First-principles data

crystal; space group; system; measured; theory; remark; result
(1 1 0)-oriented SrCoO2 surface; Cmcm, orthorhombic; -; -; RPBE; -; "E_ad of H using RPBE 0.15 eV; E_ad of O using RPBE 1.18 eV; DFT-RPBE ΔΔE_ads(H − O) -1.03 eV"
(0 0 1)-oriented HfTi4N4 surface; I4/m, tetragonal; -; -; RPBE; on (001), with the saddle 1.57 eV below the gas; activation barrier E_a for dissociating gaseous CO on the surface, calculated with the RPBE functional 0.00 eV
TiNiZn2; Fm-3m, cubic; -; -; DFT-r2SCAN; -; "density ρ 7.51 g/cm³; decomposition energy (negative if stable) 95 meV/atom; cohesive energy E_c 3.31 eV/atom; density of states at the Fermi level 0.49 per eV per atom"
(1 0 1)-oriented Bi6Ti3WO18 surface; P1, triclinic; -; -; DFT-r2SCAN; -; γ_surf 0.8 J/m^2
ZrCoGa; Imma, orthorhombic; neutral zirconium vacancy; -; DFT-r2SCAN; -; vacancy-induced Δμ_tot 0.44 μB
Mg3NF3; Pm-3m, cubic; -; density 3.18 g/cm³ (cubic, X-ray density, powder X-ray diffraction); r2SCAN+rVV10; -; "density ρ 3.24 g/cm³; decomposition energy (negative if stable) -16 meV/atom; cohesive energy E_c 4.70 eV/atom"
(1 0 0)-oriented TmFeAl surface; Amm2, orthorhombic; -; -; DFT-r2SCAN; -; γ_surf 1.5 J/m^2
Ti2AlC MAX phase; P63/mmc; -; -; DFT-r2SCAN; -; formation energy per atom -0.8 eV/atom
Gd2ZrO5; Cmcm, orthorhombic; -; -; DFT-PBEsol; -; E_g (PBEsol, f bands excluded, Hubbard-I valence) 3.9 eV
TiCrAs; P-62m; (20-21) surface; -; DFT-r2SCAN; -; WF 4.0 eV
Ga7SbSe20; Cm, monoclinic; gap: HSE06, wavelength: 589, thickness: 500; -; r2SCAN with independent particles and HSE06's gap; -; "polarization anisotropy of the absorption onset 0.20 eV; α at λ = 589 nm 5.80 per μm; theoretical maximum solar cell efficiency for a film 500 nm thick 22.6 %; independent-particle electronic dielectric constant 10.72"
Zr5Ge3; P63/mcm; (0001) surface; -; DFT-r2SCAN; on the ZrGe side of (0001), with the saddle 0.21 eV below the gas; r2SCAN E_act for surface dissociation of H2 (gas-phase initial state) 0 eV
CaSiTeO6; P312; -; -; G0W0 with the Bethe-Salpeter equation (from r2SCAN); estimated for the indirect exciton, with the direct one at 5.73 eV; calculated optical gap E_opt from G_0W_0 plus the Bethe-Salpeter equation 5.43 eV
BaNi4O8; R-3m, rhombohedral; -; -; r2SCAN+U+rVV10; -; formation energy per atom -1.2 eV/atom
Pb4GeTe5; R-3m, rhombohedral; -; -; DFT-HSE06; -; calculated band-gap energy 1.0 eV
MgZnSn2As4; I-4; Zr on Sn's site; -; the study of a defect (r2SCAN+rVV10, against HSE06's band edges); -; "E_form (mid-gap Fermi level, growth conditions favoring the defect) 1.64 eV; mid-gap defect formation energy minimised over sites and allowed chemical potentials 1.64 eV"
U4Nb4C7; R3m, rhombohedral; spin-paired calculation; -; DFT-r2SCAN; -; formation energy per atom -0.4 eV/atom
MgZn3Te4; I-42m; -; MgZn3Te4 (alloy, F-43m): band gap 2.4 eV (UV-vis-NIR transmittance); DFT-HSE06; -; "calculated direct gap E_g^dir 2.35 eV; calculated band gap in the presence of spin-orbit coupling 2.05 eV; density ρ 5.03 g/cm³; decomposition energy (negative if stable) 11 meV/atom"
NaYTe4; P4/nbm, tetragonal; -; -; DFT-HSE06; -; calculated band-gap energy 0.6 eV
RbGd2AgS4; Cmcm, orthorhombic; -; -; r2SCAN+rVV10; -; "density ρ 5.32 g/cm³; decomposition energy (negative if stable) 13 meV/atom; cohesive energy E_c 4.94 eV/atom"
Ca8GaCr7F40; P-1, triclinic; -; -; r2SCAN+U; -; K_0 81 GPa
GaAlSbAs; R3m, rhombohedral; -; -; r2SCAN+rVV10; -; volume 26 Å³ per atom
(1 0 1)-oriented MoIn3Al8Sb12 surface; P1, triclinic; -; -; r2SCAN+rVV10; -; γ_surf 0.7 J/m^2
Cu2InGaS4; I-42m, tetragonal; -; -; DFT-r2SCAN; -; volume 20 Å³ per atom
Zn8Ga15WO32; R-3m; -; -; r2SCANh; -; "density ρ 6.49 g/cm³; decomposition energy (negative if stable) 37 meV/atom"
W2B (ditungsten boride); I4/mcm, tetragonal; (2 1 1)-oriented surface, slab: large; -; RPBE; -; "E_ad of C using RPBE 1.05 eV; E_ad of O using RPBE -1.44 eV; DFT-RPBE ΔΔE_ads(C − O) 2.49 eV"
MnNi2; I41/amd; (118) surface; -; DFT-r2SCAN; -; WF 4.5 eV
thortveitite-type indium disilicate; -; -; -; r2SCAN+rVV10; -; "conduction-band density of states effective mass 0.38 m_e; valence-band DOS effective mass 12.96 m_e; minimum energy separation to the next conduction band for states near the CBM 3.45 eV; effective electron mass m_n* in the direction of lowest mass 0.37 m_e; heaviest principal electron mass 0.43 m_e; magnitude of the exchange splitting of the conduction band edge 0.00 eV"
KHC5O4S2; P2_1/c, monoclinic; -; -; DFT-r2SCAN; -; "density ρ 1.89 g/cm³; decomposition energy (negative if stable) 189 meV/atom; cohesive energy E_c 5.22 eV/atom"
Sc4S; R-3m, rhombohedral; -; -; DFT-r2SCAN; the magnetic order is undecided; "maximum on-site magnetic moment 0.54 μB; net magnetization 0.00 T; magnitude of the spin polarization at the Fermi level 0.00 %; energy of the lowest non-ferromagnetic order relative to the ferromagnetic state -4 meV per magnetic atom"
Hf2Ni3Al5; Cmc21; -; -; DFT-r2SCAN; -; "density ρ 7.47 g/cm³; decomposition energy (negative if stable) 53 meV/atom; cohesive energy E_c 5.07 eV/atom; density of states at the Fermi level 0.37 per eV per atom"
Bi24PtAs7S48; P1; -; -; r2SCAN+rVV10; -; "density ρ 5.91 g/cm³; decomposition energy (negative if stable) 60 meV/atom; cohesive energy E_c 3.29 eV/atom"